Simulation summary

1. CaBe₂Ge₂ (P4/nmm, no. 129): r2SCAN plasma frequency along the a axis 6.5 eV, c-axis plasma frequency 1.9 eV
2. C49 HfSi2 (Cmcm): PBEsol with spin–orbit coupling plasma frequency along the a axis 4.0 eV, plasma energy ħω_p in the b direction 2.5 eV, c-axis plasma frequency 4.4 eV [experimental value: plasma energy = 1.5 eV (Drude parameters from optical data collated by Nava et al.)]
3. Nb2CTeS (P3m1): PBEsol with spin–orbit coupling Drude plasma frequency 1.5 eV, Fermi-surface rms of the electron group velocity 0.31 ×10⁶ m/s, density of states at the Fermi level for both spins 0.16 per eV per atom, dimensionless electron–phonon coupling (EPC) strength λ 0.21, transport EPC parameter 0.22, λtr-weighted median phonon energy 20 meV
4. YPtAs (P6₃/mmc, no. 194): PBEsol with spin–orbit coupling plasma frequency along the a axis 2.4 eV, c-axis plasma frequency 3.9 eV